First-principles data

AlGa₂N₃ in P3m1, uniaxially strained by +3% along [11-20], zero transverse strain by PW91 -> calculated energy gap 1.9 eV [lab value: AlGa2N3 (alloy, P63mc): band gap 4.09 eV (film, photoluminescence peak)]
C14 Laves phase TiFe2 in P63/mmc, +2% biaxial strain in the (11-20) plane by GGA-PBEsol -> density of states N(E) averaged over approximately E_F ± 0.4 eV 1.309 states/eV per atom, spin polarization around the Fermi energy -7.73 %, largest atomic spin magnetic moment 1.021 μB, mean in-plane stress σ_∥ (positive = tensile) 6.559 GPa [lab value: TiFe2 (P63/mmc): ordered moment 1.4 μB (for Fe, the largest, on the 6h site, at 4 K)]
Mg3Cd2Zn3S8 in Cmm2 by GGA-PBEsol -> conduction-band effective mass 0.19 m_e
AlSc₂N₃ in Immm, under biaxial strain of +0.5% in the (001) plane by r2SCAN meta-GGA (remark: doubtful) -> conduction-band effective mass 0.34 m_e
NaInO in P4/mmm by GGA-PBE -> atomic volume 18 A^3/atom
MoW₂O₉ in Cmmm, uniaxial strain ε = +1.2% along [010] by PET-OMAD-S (machine-learned potential) -> atomic volume 15 A^3/atom
Zn₃HgCdTe₅ in Cm, uniaxial strain ε = +3% along [001] by PBEsol+D3(BJ) -> calculated minimum direct energy gap 0.499 eV
InSbTe3 in R3m, +2% uniaxial strain along [11-20], other dimensions held by PBE+D3(BJ) -> strain energy 2.334 meV/atom, uniaxial tensile stress (negative in compression) 1.224 GPa